Calculated properties

cubic CsSnI3 (Pm-3m) | DFT (r2SCAN) | ρ_calc 4.36 g/cc | energy above the convex hull of competing phases 14 meV atom⁻¹ | crystal binding energy relative to isolated atoms 2.60 eV/atom
K3Cu3Sb2 (R-3m, #166) | hybrid DFT (HSE06) | calculated band gap 1.82 eV
LaCo4Mn3O12 (Im-3, #204) | DFT (PBE) | ΔH_f -1.54 eV/atom
alpha-CrO(OH) (R3m, #160) | PBE+U | mean atomic volume 9.0 Å³/atom; vs measured: volume 8.67 Å³/atom (diffraction)
SmBO3 (P-1) | DFT (PBE) (remark: 4f levels left out) | calculated E_g^dir 5.24 eV
VTcF6 (R-3) | r²SCANh | magnetic moment 0.00 Bohr magnetons per atom
K2FeIO6 (R-3m, #166) | DFT (r2SCAN) | largest local moment 3.77 Bohr magnetons | magnetization 0.00 T | energy gain of the FM state over the most stable alternative spin configuration -74 meV per magnetic atom
KGa2F7 (I4/mmm, #139) | DFT (r2SCAN) | ρ_calc 4.56 g/cc | crystal binding energy relative to isolated atoms 4.10 eV/atom
Ni2O3 (R-3, #148) | hybrid DFT (HSE06) | calculated band gap 2.37 eV
MgPtS2 (C2/m) | r²SCAN+rVV10 | ΔH_f -0.92 eV/atom
Au2MnSn (Fm-3m, #225) | DFT (PBE) | ΔH_f -0.01 eV/atom
InOsO4 (P21212) | DFT (r2SCAN) | ρ_calc 8.73 g/cc | crystal binding energy relative to isolated atoms 5.03 eV/atom
NaLiThN2 (P3m1) | DFT (r2SCAN) | ΔH_f -1.00 eV/atom
AlAsO4 (I4_1md, #109) | DFT (r2SCAN) | K_0 233 GPa; vs measured: AlAsO4 (low-quartz type, P3121): bulk modulus 36 GPa (single crystal, single-crystal X-ray diffraction in diamond-anvil cell)
BaSiB2O6 (P32) | DFT (r2SCAN) | mean atomic volume 10.7 Å³/atom
YbNi (Pnma, #62) | DFT (r2SCAN) | ρ_calc 9.78 g/cc | energy above the convex hull of competing phases 5 meV atom⁻¹ | crystal binding energy relative to isolated atoms 3.60 eV/atom | Fermi-level density of states 2.08 per eV per atom
Ba3SiO5 (I4/mcm, #140) | DFT (PBE) | magnetic moment 0.00 Bohr magnetons per atom
elpasolite Rb2NaInF6 | PBE0 | mean atomic volume 16.7 Å³/atom
ZnCrReO6 (P4_2nm, #102) | r²SCAN+rVV10 | calculated band gap 0.73 eV
CeFe2Ni2Si (Cmmm, #65) | DFT (r2SCAN) | largest local moment 2.69 Bohr magnetons | magnetization 0.00 T | unsigned degree of spin polarisation at E_F 0.0 %
Cs2CoTlH6 (Fm-3m, #225) | DFT (r2SCAN) | mean atomic volume 15.9 Å³/atom
Sr2MgOsO6 (I4/m), species: H2, start: crystal | DFT (r2SCAN) | −ΔE_rxn for H2 uptake 1.45 eV per molecule | gravimetric H2 uptake in the first step 1.25 %
Li2PbGeS4 (I-42m) | a fit to the RPA's screening (on r²SCAN's bands) | range-separation parameter μ 1.20 Å⁻¹
LaCuSi (P6_3/mmc, #194) | DFT (PBEsol) | calculated band gap 0.00 eV